Calculated properties

Mo2Rh9Cu (P4/mmm, #123)
functional: r2SCAN meta-GGA
mean atomic volume: 13.8 Å3/atom

CsKTiSeS2 (C2/m, #12)
functional: r2SCAN+rVV10
mean atomic volume: 32.3 Å3/atom

Ta7Mo (Cmmm, #65)
functional: r2SCAN meta-GGA
mean atomic volume: 17.7 Å3/atom

TiTe2 (P63mc)
functional: r2SCAN+rVV10
mean atomic volume: 27.8 Å3/atom
measured: TiTe2 (P-3m1): volume = 26.76 Å³/atom (diffraction)

YScCu2Si2 (P-3m1)
functional: r2SCAN meta-GGA
mean atomic volume: 17.2 Å3/atom

K4CaNp3O12 (Im-3m)
functional: r2SCAN+U
mean atomic volume: 15.6 Å3/atom

CuSbF5 (C2/c, #15)
functional: r2SCAN+rVV10
mean atomic volume: 14.1 Å3/atom

RbScPo2 (R-3m)
functional: r2SCAN+rVV10
mean atomic volume: 36.1 Å3/atom

Ca2CeCl8 (C2/m, #12)
functional: r2SCAN+rVV10
mean atomic volume: 27.2 Å3/atom

K2BP2O8 (I-42d)
functional: r2SCAN meta-GGA
mean atomic volume: 14.7 Å3/atom

KInI2 (P4/mmm, #123)
functional: r2SCAN+rVV10
mean atomic volume: 41.8 Å3/atom

PtRhF6 (P-1, #2)
functional: r2SCAN meta-GGA
mean atomic volume: 12.4 Å3/atom

SrPtSnSi2 (I4mm, #107)
functional: r2SCAN meta-GGA
mean atomic volume: 21.2 Å3/atom

Pd2Ge (P4/nmm, #129)
functional: r2SCAN meta-GGA
mean atomic volume: 15.5 Å3/atom

Cs2Ag2TiSe4 (C222, #21)
functional: r2SCAN+rVV10
mean atomic volume: 30.1 Å3/atom

high-pressure hexagonal lithium carbonate
functional: r2SCAN meta-GGA
mean atomic volume: 8.0 Å3/atom
measured: Li2CO3 (C2/c): volume = 9.74 Å³/atom (diffraction)